{"formula": "BaSr4", "sg": "R-3m", "xc": "AM05", "(ρλ)_c [10⁻¹⁶ Ω m²]": 33.80}
{"formula": "CaYAu₂Li₂", "sg": "Cm, monoclinic", "xc": "GGA-PBEsol", "volume per atom [A^3/atom]": 20.6}
{"formula": "MnP₂", "sg": "P6/mmm, hexagonal", "xc": "r²SCAN", "remark": "not the ground state", "electronic density of states near the Fermi level (within about 0.4 eV) [states/eV per atom]": 0.576, "highest Gamma-point phonon wavenumber of the calculated cell [cm-1]": 194.4, "largest atomic spin magnetic moment [μ_B]": 4.174}
{"formula": "ScSe", "sg": "P-6m2, hexagonal", "xc": "rSCAN", "electronic density of states near the Fermi level (within about 0.2 eV) [states/eV per atom]": 1.379, "Fermi-surface average of v_F [10⁵ m/s]": 2.293, "Drude plasma energy ħω_p averaged over directions [eV]": 3.688, "intraband plasma energy for polarisation parallel to the basal plane [eV]": 3.829, "intraband plasma frequency ω_p (E ∥ c) [eV]": 3.386, "product of resistivity and electron mean free path, averaged over directions [10⁻¹⁶ Ω m²]": 10.56}
{"formula": "Ag2SnTe3", "sg": "Imm2", "xc": "r²SCAN", "remark": "metallic, and in good metals electrons carry most of the heat; the lattice part leaves out scattering by electrons, so may be too high", "wavenumber of the lowest-lying optical phonon at the Brillouin zone centre (negative if imaginary) [cm-1]": 21.28, "average lattice thermal conductivity at 300 K [W/m·K]": 1.179, "average κ_L at 300 K (isotopically pure) [W/m·K]": 1.183}
{"formula": "TlSbF6", "sg": "C2/m", "xc": "GGA-PBEsol", "remark": "without LO-TO splitting", "highest-frequency Γ mode without LO–TO splitting [cm-1]": 614}
{"formula": "L12 Pt3In", "sg": "Pm-3m", "case": "+3.6% uniaxial strain along [001]", "xc": "HSE", "remark": "doubtful", "total energy per atom referenced to zero strain [meV/atom]": 10.76}
{"formula": "NaAlS₂", "sg": "C2, monoclinic", "xc": "r²SCAN", "formation energy from the elements [eV atom⁻¹]": -1.37}
{"formula": "BeAl₂SiAs₄", "sg": "I-42m, tetragonal", "xc": "HSE", "calculated minimum direct band gap [eV]": 1.837}
{"formula": "PoS2", "sg": "P-1", "xc": "HSE06+D3(BJ)", "highest Gamma-point phonon wavenumber of the calculated cell [cm-1]": 457.3}
{"formula": "PbO", "sg": "Pmn21", "case": "on the lattice of SnO", "xc": "rev-vdW-DF2", "calculated minimum direct band gap [eV]": 1.781, "measured": "unstrained PbO (P4/nmm): smallest direct gap = 2.84 eV (300 K, optical absorption)"}
{"formula": "Au2NiIn", "sg": "I4/mmm", "xc": "r²SCAN", "electronic density of states near the Fermi level (within about 0.2 eV) [states/eV per atom]": 0.461, "Fermi-surface average of v_F [10⁵ m/s]": 8.222}